YZnIn (Imma) (+3% uniaxial strain along [010]) was studied in PBE, where its volume equals 23 Å3/atom.

trigonal SiSSe (P3m1, trigonal) ([1-100]–[0001] shear strain: +0.75%) was studied in GW (G0W0@PBE), where its calculated smallest direct gap equals 2.287 eV.

hexagonal Hf6AlSiC4 (P-6m2, hexagonal) was studied in PET-MAD-S 1.6 (machine-learned potential) (remark: without LO-TO splitting), where its highest-frequency Γ mode without LO–TO splitting equals 611 cm⁻¹.

Zn2SSe (P-4m2) (+2.25% biaxial strain in the (001) plane) was studied in PBEsol, where its strain energy Es equals 4.758 meV/atom and its direction-averaged in-plane stress σip (positive for tension) equals 1.750 GPa.

Within PET-MAD-S 1.6 (machine-learned potential), tetragonal NaSr2SiI (P4mm, tetragonal) ([100]–[001] shear strain: +2.25%) (remark: without LO-TO splitting) is found to have a highest-frequency Γ mode without LO–TO splitting of 277 cm⁻¹.

orthorhombic Co2PtNi (Pmmm, orthorhombic) was studied in PET-OMat-S (machine-learned potential), where its arithmetic mean of the Voigt and Reuss shear moduli equals 94.57 GPa, its polycrystalline Young's modulus (Hill) equals 241.5 GPa, its Poisson's ratio (Voigt–Reuss–Hill average) equals 0.277, its aggregate compressional wave velocity VP equals 4.923 km s⁻¹, its isotropic aggregate VS equals 2.736 km s⁻¹ and its Debye temperature from elastic constants equals 393.9 K.

orthorhombic Al3P2As (Imm2, orthorhombic) was studied in PBEsol (remark: doubtful), where its conduction-band effective mass equals 0.31 m₀.

tetragonal ordered PbS0.5Te0.5 (P4/mmm, tetragonal) was studied in r2SCAN, where its a-axis length equals 4.446 Å, its unit-cell parameter c equals 6.293 Å, its crystallographic density Dx equals 7.662 g/cc and its average nearest-neighbor distance ⟨dNN⟩ equals 3.144 Å.

DyAuGe (P63mc) was studied in PBEsol, where its N(E) within ~0.2 eV of EF equals 2.227 states/eV per atom, its spin polarisation near the Fermi level equals -91.01 % and its maximum local spin moment equals 4.638 Bohr magnetons.

Within LDA, α-pentatantalum trisilicide (+1% biaxial strain parallel to (001), zero out-of-plane strain) is found to have a N(E) within ~0.4 eV of EF of 0.369 states/eV per atom and a direction-averaged in-plane stress σip (positive for tension) of 5.422 GPa.

Within PBE, trigonal MgCd2Te3 (P3m1, trigonal) (-1% equibiaxial strain in (0001)) is found to have a calculated smallest direct gap of 1.157 eV.

orthorhombic ordered Zr0.5Hf0.5Si0.5Ge0.5 (Pmm2, orthorhombic) was studied in PBE, where its volume equals 19 Å3/atom.

Within TPSS, trigonal HfReS3Se (P3m1, trigonal) ([1-100]–[0001] shear strain: +4.5%) is found to have a N(E) within ~0.2 eV of EF of 0.458 states/eV per atom.

trigonal ordered ZnS0.375Se0.375Te0.25 (P3m1, trigonal) was studied in LDA, where its a-axis length equals 3.938 Å, its unit-cell parameter c equals 25.85 Å, its crystallographic density Dx equals 5.316 g/cc and its average nearest-neighbor distance ⟨dNN⟩ equals 2.371 Å.

In the lab, Nb2Se3 (P21/m) shows a = 6.503, b = 3.434, c = 9.215 Å (diffraction, on the paper's own axes) and a density of 7.012 g/cm³ (Mo2S3 type, X-ray density, X-ray diffraction). Within r2SCAN, monoclinic Nb2Se3 (P2_1/m, monoclinic) is found to have an a-axis length of 6.600 Å, a b-axis length of 3.469 Å, a unit-cell parameter c of 9.275 Å, a crystallographic density Dx of 6.814 g/cc, an average nearest-neighbor distance ⟨dNN⟩ of 2.577 Å and a β (conventional cell) of 104.1 °.

Cs3YV2O8 (P-3m1) was studied in r2SCAN, where its maximum local spin moment equals 0.000 Bohr magnetons.

Within r2SCAN, Ga5AlSb6 (P3m1) (+1.5% biaxial strain in the (11-20) plane) is found to have a volume of 30 Å3/atom.

AlBN2 (P-6m2) (at 2 GPa) was studied in LDA, where its mh* (harmonic average over directions) equals 1.720 m₀.

Within PBEsol, trigonal Ta2VMoC2 (P3m1, trigonal) is found to have a N(E) within ~0.2 eV of EF of 0.422 states/eV per atom.

trigonal lithium hexafluoromanganate(IV) (Li2MnF6) (P-31m, trigonal) was studied in r2SCAN (remark: doubtful: it includes the strain energy of another functional's geometry), where its relative energy vs. the P-3m1 polymorph equals -14.22 meV/atom.

tetragonal TiNb2MoCo8 (P-4m2, tetragonal) (-2% equibiaxial strain in (100)) was studied in r2SCAN (remark: doubtful), where its N(E) within ~0.4 eV of EF equals 1.080 states/eV per atom, its spin polarisation near the Fermi level equals -19.35 % and its maximum local spin moment equals 1.747 Bohr magnetons.

Within PBEsol, tetragonal KNaMgF4 (I4mm, tetragonal) (-3.6% equibiaxial strain in (001)) (remark: doubtful) is found to have a longest K–neighbour distance in the first coordination sphere of 2.745 Å.

Within PBE, hexagonal LaNiLi (P-62m, hexagonal) (-1.2% uniaxial strain parallel to [0001]) is found to have a volume of 21 Å3/atom.

Ru3RhAl4 (Im-3m) was studied in RPBE (remark: doubtful: it includes the strain energy of another functional's geometry), where its formation energy from the elements equals -0.7 eV atom⁻¹.

Within PET-OMAD-S (machine-learned potential), Li4AgAlSn2 (C2/m) is found to have a formation energy from the elements of -0.3 eV atom⁻¹.

An ultrathin sheet of ordered Sn3Mg0.5Zn0.5O4 (+1% equibiaxial in-plane strain) was studied in PBEsol, where its calculated smallest direct gap equals 2.688 eV.

Within PET-OMAD-S (machine-learned potential), orthorhombic ordered In0.4Sc0.6N (Immm, orthorhombic) is found to have a volume of 12 Å3/atom.

tetragonal CsScBr2Cl (P4/mmm, tetragonal) (+0.75% equibiaxial strain in (110)) was studied in RPBE, where its volume equals 34 Å3/atom.

Within r2SCAN, Sn2GeSi3N8 (Pm) (+2.4% uniaxial strain along [001], other dimensions held) is found to have a calculated bandgap energy of 2.2 eV.

Within vdW-DF-cx, InGaSe2 (R3m) is found to have an elastic stiffness coefficient c13 of 14.11 GPa, an elastic stiffness coefficient c33 of 37.49 GPa and an elastic stiffness coefficient c44 of 11.24 GPa.

Within r2SCAN, Sn2Pb5Si (R3m) is found to have a volume of 37 Å3/atom.

Within LDA (VWN), tetragonal KCuTiN2 (P-4m2, tetragonal) (+1% equibiaxial strain in (001)) is found to have a mh* (harmonic average over directions) of 1.340 m₀.